DFT results

crystal	space group	case	experiment	method	calculated electronic band gap [eV]
MgPbO2	P4mm	-	-	LDA	1.75
strontium peroxide	I4/mmm	-	-	PBE0@PBE	5.61
BiSbSeTe2	P1	-	-	HSE06@PBE	0.46
V2CP	P4/mmm	-	-	PBE	0.00
beta-tellurium trioxide	-	under 10 GPa	TeO3 (VF3-type rhombohedral (phase I, beta-TeO3), R-3c) at ambient pressure: band gap 3.25 eV (powder)	PBE	1.48
PbSi3	Fmm2	-	-	PBE	0.00
lithium calcium germanate	I-42m	-	-	HSE06@PBE	6.11
ZrTaCN	P4/mmm	-	-	HSE06	0.00
TiGeO4	Pnc2	on the lattice of SnGeO4	-	HSE03	3.45
Si3Ge2Sn	Imm2	+0.5% (001) biaxial strain	-	HSE06@PBE	0.76
Na4RuPtSb4	C2/m	+0.75% uniaxial strain along [010]	-	r2SCAN	0.00
manganese phosphorus triselenide	C2/m	-	MnPSe3 (rhombohedral van der Waals layered, R-3): band gap 2.27 eV (optical absorption)	HSE06	2.05
ordered Zr0.25Ti0.75O2	C222	-	-	PBE	2.26
BaPbBr6	R-3m	-	-	WC	0.00
L10 PdZn	P4/mmm	+1.6% uniaxial strain parallel to [001]	-	PBE	0.00
ZrSSe	-	sheet	-	HSE06	1.28
SnGeSSe	Pm	+2% (001) biaxial strain	-	GLLB-SC	1.51
TiSiO4	I41md	-	-	HSE06+D3(BJ)-ATM	3.39
cinnabar HgTe	P3121	-	HgTe (F-43m): band gap 0 eV (a semimetal, at an unstated temperature)	HSE06@PBE	0.74
PbAl2S4	Cccm	+2% (001) biaxial strain	-	HSE06@PBE	3.47
GeHfO4	P-421m	-	-	PBE0@PBE	5.11
CdMg2ZnS3Se	Cm	-	-	GW (G0W0@PBE)	3.21
ordered Mg0.4Zn0.6O	Cm	+1.5% uniaxial strain parallel to [100]	Mg0.4Zn0.6O (alloy, wurtzite, P63mc): optical gap 4.35 eV (film, 298 K, direct-gap plot, excitonic edge, barrier layer, optical transmittance)	HSE06@PBE	3.45
spinel magnesium gallate	Fd-3m	under 1.5 GPa	-	HSE06@PBE	5.08